DFT results

InGaSSe [P3m1] (+1.5% biaxial strain in the (0001) plane) was studied in PET-OMat-S+D3(BJ) (machine-learned potential), where its energy relative to the unstrained cell equals 3.369 meV/atom and its mean in-plane stress, positive in tension equals 1.381 GPa. Within PBE+D3(BJ), ordered NbS$_{1.5}$Se$_{0.5}$ [P$\bar{3}$m1] (P-3m1 order with 20% unlike pairs) (remark: doubtful) is found to have a density of states within about 0.4 eV of the Fermi level of 0.686 states/eV per atom. GeSi$_{2}$N$_{4}$ [Pm] was studied in GFN1-xTB (tight binding), where its hole mass (harmonic mean over directions) equals 1.976 m_e. In experiments on Al0.25Ga0.75N (alloy, amorphous), the optical gap is 4.1 eV (film, from transmission cutoff near 300 nm, UV-visible transmission). Within HSE06@PBE, ordered Al$_{0.25}$Ga$_{0.75}$N [Cm] is found to have a calculated band gap of 3.93 eV. Within SevenNet-0+D3(BJ) (machine-learned potential), Na$_{3}$AlSiSe [Ima2] is found to have a volume of 24.0 Å³ per atom. Within PBEsol, Fe2Pt3Ni3 [P4mm] (+1% biaxial strain in the (001) plane) is found to have a lattice constant a of 3.783 Å, a lattice constant c of 7.078 Å, a density of 14.31 g/cm³, a mean distance to the nearest neighbour of 2.517 Å, a shortest distance from Ni to its first shell of neighbours of 2.452 Å and a longest distance from Ni to its first shell of neighbours of 2.675 Å. Within HSE06@PBE, B$_{2}$AsSb [R3m] is found to have a calculated band gap of 1.27 eV. ordered MoSe$_{0.5}$Te$_{1.5}$ [P2$_{1}$/m] was studied in r2SCAN+D3(BJ), where its lattice constant a equals 6.295 Å, its lattice constant b equals 3.414 Å, its lattice constant c equals 13.90 Å, its density equals 7.330 g/cm³, its mean distance to the nearest neighbour equals 2.668 Å and its β of the conventional cell equals 97.37 °. Sn$_{3}$S$_{4}$Se$_{2}$ [P3m1] was studied in MACE-MPA-0+D3(BJ) (machine-learned potential), where its formation energy equals -0.50 eV per atom. YSc$_{2}$In$_{2}$N$_{5}$ [R$\bar{3}$m] (+1.6% biaxial strain in the (0001) plane) was studied in PBEsol, where its volume equals 12.6 Å³ per atom. As measured, InN (F-43m) has a highest zone-centre phonon of 457 cm⁻¹ (film, Raman scattering). Within r²SCAN, wurtzite InN (+1.5% uniaxial strain along [1-100], other dimensions held) (remark: without LO-TO splitting) is found to have a highest zone-center phonon of 560 cm⁻¹. Experiment gives Y2O3 (Ia-3) a shear modulus of 65 GPa and a Young's modulus of 173 GPa (polycrystal, 293 K). Y$_{2}$O$_{3}$ [P$\bar{4}$m2] was studied in SevenNet-l3i5 (machine-learned potential), where its shear modulus (Hill average) equals 40.36 GPa, its Young's modulus (Hill average) equals 108.5 GPa, its elastic constant C11 equals 193.8 GPa, its elastic constant C12 equals 110.1 GPa, its elastic constant C13 equals 59.14 GPa and its elastic constant C33 equals 203.0 GPa.